Simulation summary

tetragonal FeCoPd₂(100) slab [No. 139], 5.6 Å thick; PBEsol+DMFT; computed E_gap 0.00 eV
triclinic ordered Hf₀.₅ZrTi₀.₅MoO₆ [No. 1]; vdW-DF; computed E_gap 0.00 eV
monoclinic SrS₂ (strontium disulfide) [No. 15]; DFT (LDA); computed E_gap 1.35 eV [experiment: SrS2 (C2/c): band gap = 2.47 eV (nanostructure, diffuse reflectance)]
triclinic Cs₂Cd₂OSe₂ [No. 2]; DFT (PBEsol); computed E_gap 1.47 eV